crystal & symmetry & case & method & remark & E_f [eV/atom] & measured \\
\hline
WSTe & P-3m1 & P-3m1 atomic arrangement with 15% mixed pairs & optB88-vdW & doubtful: it includes the strain energy of another functional's geometry & -0.36 & - \\
Pb3Hf2S7 & I4/mmm & - & DFT-LDA & doubtful: it includes the strain energy of another functional's geometry & -1.11 & - \\
CaHfO2F2 & R3m & - & GGA-PBEsol & - & -3.66 & - \\
CrFeSb2 & P-3m1 & - & GGA-PBEsol & - & 0.05 & - \\
CoCu & Cmmm & - & GGA-PBEsol & - & 0.14 & - \\
ZrSi3Ge4 & P3m1 & - & rSCAN & doubtful: it includes the strain energy of another functional's geometry & 0.18 & - \\
HfSnS4 & Pmmn & - & PW91 & doubtful: it includes the strain energy of another functional's geometry & -0.86 & - \\
CsPbI2Br perovskite & P4/mmm & - & GGA-PBEsol & - & -1.23 & - \\
In3N2Sb & I-4m2 & - & GGA-PBE & - & 0.25 & - \\
calcite-type vanadium(III) borate & - & ferromagnetically ordered & optB86b-vdW & doubtful: it includes the strain energy of another functional's geometry & -2.51 & - \\
WAl2B2 & Imm2 & - & PBE+rVV10L & doubtful: it includes the strain energy of another functional's geometry & 0.13 & - \\
BiTaO4 & Cmmm & - & GGA-PBE & - & -2.10 & - \\
PbCdSnTe3 & Cm & - & GGA-PBEsol & - & -0.30 & - \\
SbGa4PAs4 & Cm & - & GGA-PBEsol & doubtful: it includes the strain energy of another functional's geometry & -0.12 & - \\
ScInN2 & R-3m & - & PET-MAD-S 1.6+D3(BJ) (machine-learned potential) & - & -1.16 & - \\
ThSn2O6 & P-31m & - & r2SCAN meta-GGA & - & -2.57 & - \\
AuGaSeTe & P4mm & - & SCAN & doubtful: it includes the strain energy of another functional's geometry & -0.09 & - \\
NbSn3Se8 & P-6m2 & - & PBE+D3(BJ) & - & -0.29 & - \\
copper indium disulfide & P6_3/mmc & - & GGA-PBEsol & - & -0.38 & CuInS2 (I-42d): formation enthalpy -221.7 kJ/mol, or -0.5744 eV/atom \\
Hf2TiN2O & I4/mmm & - & SevenNet-l3i5 (machine-learned potential) & - & -1.95 & - \\
HfSi2O6 & C222 & - & r2SCAN meta-GGA & - & -3.15 & - \\
VSnS4 & P2/m & - & r2SCAN+rVV10 & doubtful: it includes the strain energy of another functional's geometry & -0.73 & - \\
SnSc2Se4 & - & free-standing 2D crystal & rev-vdW-DF2 & - & -1.28 & - \\
FeNbSe4 & P-6m2 & - & rev-vdW-DF2 & - & -0.55 & - \\